DFT results

* Ag<sub>2</sub>NiSn in P4/nmm, no. 129, (100) surface, 4.2 Å slab: PBEsol workfunction 4.32 eV
* TiHfCN in R-3m, no. 166: MACE-MPA-0 (machine-learned potential) C<sub>44</sub> 182.2 GPa
* RuCuAl<sub>4</sub> in I422, no. 97, (100) surface, 8.9 Å slab: r2SCAN workfunction 4.40 eV
* Ge3Si3N8 in Cc: PET-OMat-S (machine-learned potential) polycrystalline shear modulus in the Voigt-Reuss-Hill approximation 107.7 GPa, E<sub>VRH</sub> 271.3 GPa
* ordered Cd<sub>0.5</sub>Hg<sub>0.5</sub>S<sub>0.5</sub>Te<sub>0.5</sub> in R3m, no. 160, (11-20) surface, 4.4 Å slab: HSE06 electron affinity χ 3.55 eV
* Ga<sub>2</sub>AlSbAs<sub>2</sub> in Imm2, no. 44: SevenNet-0 (machine-learned potential) volume 25.7 Å3/atom
* Ni2MnGa in I4/mmm, (100) surface, 7.6 Å film: PBE mean nearest-neighbour (NN) spacing 2.483 Å, z<sub>max</sub> − z<sub>min</sub> of the slab's atomic positions 5.933 Å, minimum atomic pair distance r<sub>min</sub> 2.409 Å
* L10 PdPt in P4/mmm, (101) surface, 6.7 Å film: PBEsol mean nearest-neighbour (NN) spacing 2.714 Å, z<sub>max</sub> − z<sub>min</sub> of the slab's atomic positions 4.614 Å, minimum atomic pair distance r<sub>min</sub> 2.682 Å
* halite (sodium chloride): PBEsol static k value 5.8 [experiment: static permittivity = 5.62 (293 K, at 2 MHz)]
* ZrNbC<sub>2</sub> in R-3m, no. 166, (11-20) surface, 8.0 Å slab: r2SCAN N(E) within ~0.2 eV of E<sub>F</sub> 0.268 states/eV per atom
* RuPdSi4 in R-3m, As substituting for Si (10-fold site), 1 in 16: LDA (remark: doubtful: it includes the strain energy of another functional's geometry) substitutional energy 0.48 eV
* Zn2SSe in P3m1, neutral Zn interstitial, 36-atom cell: HSE06@PBE calculated maximum gap around the Fermi energy 1.471 eV, calculated energy separation between the highest filled and lowest empty states 0.968 eV
* ScNb<sub>2</sub>VB<sub>4</sub> in Amm2, no. 38: PBE θ<sub>D</sub> from the mean sound velocity 782.7 K
* MgCd<sub>2</sub>C<sub>3</sub>N<sub>6</sub> in C2/m, no. 12, (010) surface, 10.3 Å slab: r2SCAN calculated smallest direct gap 2.861 eV
* B20 nickel monosilicide: PBEsol ΔE<sub>f</sub> -0.51 eV atom⁻¹ [experiment: NiSi (Pnma): formation enthalpy = -86.3 kJ/mol, or -0.447 eV/atom]
* Si2CGe in P3m1, neutral C-on-Si antisite (3-fold site), 36-atom cell, from the pure elements: PBEsol (remark: doubtful: it includes the strain energy of another functional's geometry) E<sub>form</sub> 4.89 eV